DFT results

Formula & Space group & System & measured & Method & Volume [Å³ per atom] \\
\hline
tetragonal TlInTe$_2$ & - & - & volume 32.38 Å³/atom (diffraction) & r2SCAN meta-GGA & 34.1 \\
monoclinic Pb$_2$Cd$_2$S$_3$Te & Pm, #6 & under uniaxial strain of +3% in the [010] direction & - & DFT (PBEsol) & 29.6 \\
MgNi2Ga & P63/mmc & - & - & r2SCAN+rVV10 & 13.6 \\
Gd3ScN & Pm-3m & - & - & DFT (PBEsol) & 23.1 \\
RbAu3Si & R3m & - & - & DFT (PBEsol) & 22.7 \\
KSiH3 & P21/m & - & KSiH3 (Pnma): volume 16.26 Å³/atom (diffraction) & WC & 15.0 \\
hexagonal Hf$_2$NS & P6$_3$/mmc, #194 & - & - & r2SCAN meta-GGA & 14.4 \\
rhombohedral GaGeAs & R-3m, #166 & - & - & MACE-MPA-0 (machine-learned potential) & 23.9 \\
monoclinic MgZnP & C2/m, #12 & - & - & PBEsol+D3(BJ) & 17.3 \\
cubic CdLa$_3$O & Pm-3m, #221 & - & - & HSE12s & 26.5 \\
tetragonal CsLi$_2$F$_3$ & I4/mmm, #139 & - & - & MS1 & 13.7 \\
monoclinic Cs$_2$KIn$_2$I$_5$ & C2/m, #12 & - & - & DFT (PBEsol) & 46.2 \\
Cu3SbTe4 & I-42m & - & - & DFT (PBEsol) & 27.2 \\
monoclinic CuFeS$_2$ & C2, #5 & - & CuFeS2 (I-42d): volume 18.22 Å³/atom (diffraction) & DFT (PBEsol) & 15.8 \\
Ti8ZnCd & Cmmm & - & - & PET-MAD-S 1.6 (machine-learned potential) & 17.4 \\
rhombohedral HgZn$_3$S$_3$Se & R3m, #160 & - & - & DFT (PBEsol) & 21.4 \\